* Cs4Fe2S5 (Cm): PBEsol (remark: not the ground state) mean distance from the Fe site to its 3 nearest neighbours 2.139 Å
* SiGe (R-3m), biaxially strained by +2% in the (0001) plane: MS2 (remark: without LO-TO splitting) highest zone-center phonon frequency 482 cm-1; vs lab value: Si0.5Ge0.5 (diamond-type random alloy, Fd-3m): highest zone-centre phonon 490 cm⁻¹ (film, 300 K, Raman scattering)